With PBE0@PBE, we obtain for rhombohedral PbSSeSn(11-20) surface in #160 (d_slab = 6.4 Å) an electron affinity of 3.5 eV.

With DFT-PBEsol, we obtain for the (100) surface of Cd2SeTe in Pmn21 (4.4 Å film) an electron affinity of 3.5 eV.

Calculations on hexagonal Ca3SSe2(11-20) surface in #187 (d_slab = 10.2 Å) with HSE06@PBE yield an electron affinity of 2.1 eV.

Calculations on trigonal ordered Sc0.5In0.5N(11-20) surface in #156 (d_slab = 5.3 Å) with DFT-PBEsol yield an electron affinity of 3.5 eV.

With LAK, we obtain for orthorhombic FeSTe(100) surface in #31 (d_slab = 3.6 Å) (remark: doubtful) an electron affinity of 4.6 eV.

Calculations on monoclinic HfO2(010) surface in #14 (d_slab = 5.2 Å) with PBE0@PBE yield an electron affinity of 1.3 eV. In experiments on HfO2 (phase not stated), the electron affinity is 2.5 eV.

Calculations on α-quartz GeO2(0001) surface in #154 (d_slab = 5.7 Å) with RPBE yield an electron affinity of 5.7 eV.

With HSE06@PBE, we obtain for a 2D sheet of CdI2-type HfS2 (3-layer) an electron affinity of 4.8 eV.

With DFT (LDA), we obtain for a 2D sheet of 1T-HfSe2 (1 ML) an electron affinity of 5.2 eV.

With r2SCAN+D3(BJ)-ATM, we obtain for a 2D sheet of monoclinic SSeW in #6 (4-layer) (remark: doubtful) an electron affinity of 3.8 eV.

Calculations on tetragonal CaLi2O4Si(100) surface in #121 (d_slab = 12.6 Å) with SCAN (remark: doubtful: the cell may not be fully relaxed) yield an electron affinity of 2.8 eV.

With DFT (r2SCAN), we obtain for orthorhombic AsIn3PSb(100) surface in #44 (d_slab = 6.5 Å) an electron affinity of 4.5 eV.

With DFT (LDA), we obtain for the (110) surface of LiH in Fm-3m (14.2 Å film) an electron affinity of 1.8 eV.

Calculations on a 2D sheet of monoclinic MoSeTe3W in #6 (2-layer) with DFT (LDA) (remark: doubtful) yield an electron affinity of 4.4 eV.

Calculations on the (010) surface of In2GaP2As in Imm2 (12.3 Å film) with HSE06@PBE yield an electron affinity of 3.8 eV.

With HSE06@PBE, we obtain for monoclinic BaS3Se(100) surface in #11 (d_slab = 16.3 Å) an electron affinity of 3.3 eV.

Calculations on rhombohedral ordered AlAs0.5Sb0.5(11-20) surface in #160 (d_slab = 4.2 Å) with DFT-PBE yield an electron affinity of 3.7 eV.

Calculations on the (100) surface of Si3C2Ge in Imm2 (9.4 Å film) with DFT-PBEsol yield an electron affinity of 4.8 eV.

Calculations on the (11-20) surface of Al5PAs4 in R3m (8.0 Å film) with DFT (r2SCAN) yield an electron affinity of 4.2 eV.

Calculations on a (110)-oriented film of HgTe (around 7 Å in thickness) with DFT (r2SCAN) yield an electron affinity of 4.2 eV.

Calculations on cubic InN(110) surface in #216 (d_slab = 5.4 Å) with AM05 yield an electron affinity of 4.4 eV. In experiments on InN (P63mc), the electron affinity is 5.8 eV (approximate).

With DFT (LDA), we obtain for Si(111) surface (H-capped slab of thickness 6.3 Å) an electron affinity of 3.7 eV.

With HSE03, we obtain for tetragonal GaO6Sr2Ta(100) surface in #87 (d_slab = 5.5 Å) an electron affinity of 1.3 eV.

Calculations on the (010) surface of Sc2TiSiO7 in Cm (13.0 Å film) with HSE03 yield an electron affinity of 1.8 eV.

Calculations on the (010) surface of Al2O3 in Pnnm (9.7 Å film) with HSE06@PBE yield an electron affinity of 3.9 eV. Experimentally, Al2O3 (phase not stated) has an electron affinity of 1 eV.

Calculations on the (110) surface of zinc-blende CdTe in F-43m (11.7 Å film) with DFT (LDA) yield an electron affinity of 4.0 eV. Measurements on CdTe (F-43m) find an electron affinity of 4.28 eV.

Calculations on tetragonal ordered Mg0.5Zn0.5O(001) surface in #141 (d_slab = 6.5 Å) with DFT (LDA) yield an electron affinity of 3.8 eV.

With DFT (r2SCAN), we obtain for rhombohedral Cd2MgTe5Zn2(11-20) surface in #160 (d_slab = 6.7 Å) an electron affinity of 3.4 eV.

Calculations on trigonal CuS2Sc(11-20) surface in #156 (d_slab = 3.7 Å) with HSEsol yield an electron affinity of 3.3 eV.

Calculations on the (11-20) surface of Si2GeSn in R3m (8.2 Å film, hydrogen-capped) with DFT-PBEsol yield an electron affinity of 3.5 eV.

Calculations on rhombohedral ordered ZnS0.25Se0.75(11-20) surface in #160 (d_slab = 9.8 Å) with DFT (r2SCAN) yield an electron affinity of 3.5 eV.

Calculations on trigonal Ge3SSeTe(11-20) surface in #156 (d_slab = 9.9 Å) with DFT (r2SCAN) yield an electron affinity of 4.1 eV.